{"formula": "B5P2Bi2Sb", "sg": "R3m", "case": "-3.6% biaxial strain in the (11-20) plane", "xc": "r²SCAN", "volume per atom [Å3/atom]": 15.5}
{"formula": "cubic Laves phase NbCo2", "xc": "PET-OMat-S (machine-learned potential)", "volume per atom [Å3/atom]": 12.6, "measured": "volume 12.95 Å³/atom (diffraction)"}
{"formula": "TaTiCo6", "sg": "I4mm", "xc": "EAM (force field)", "volume per atom [Å3/atom]": 12.5}
{"formula": "α-KrF2", "sg": "I4/mmm", "case": "at 0.5 GPa", "xc": "r2SCAN+D3(BJ)", "volume per atom [Å3/atom]": 17.4}
{"formula": "VReTe4", "sg": "Cm", "case": "at 4 GPa", "xc": "r2SCAN+D3(BJ)", "volume per atom [Å3/atom]": 22.9}
{"formula": "C4H8N2OS", "sg": "P21/c", "case": "at 2 GPa", "xc": "rVV10", "volume per atom [Å3/atom]": 8.5, "measured": "C4H8N2OS (P21/c) at ambient pressure: volume 10.29 Å³/atom (298 K, diffraction)"}
{"formula": "Sc2Cr2CSi2", "sg": "C2/m", "case": "at 4 GPa", "xc": "PBEsol", "volume per atom [Å3/atom]": 13.6}
{"formula": "SnGePb4", "sg": "Cm", "case": "-2% uniaxial strain along [010]", "xc": "r²SCAN", "volume per atom [Å3/atom]": 37.1}
{"formula": "MoSeTe", "sg": "C2/m", "xc": "r2SCAN+rVV10", "volume per atom [Å3/atom]": 23.5}
{"formula": "K3TaSeTe3", "sg": "Cm", "case": "Cm order with 50% unlike pairs", "xc": "HSE06", "volume per atom [Å3/atom]": 38.8}
{"formula": "SnS", "sg": "Pmn21", "xc": "r2SCAN+rVV10", "volume per atom [Å3/atom]": 24.1, "measured": "SnS (Pnma): volume 24.54 Å³/atom (diffraction)"}
{"formula": "PtN2O2", "sg": "R-3m", "case": "+2.4% uniaxial strain along [1-100]", "xc": "vdW-DF-cx", "volume per atom [Å3/atom]": 13.4}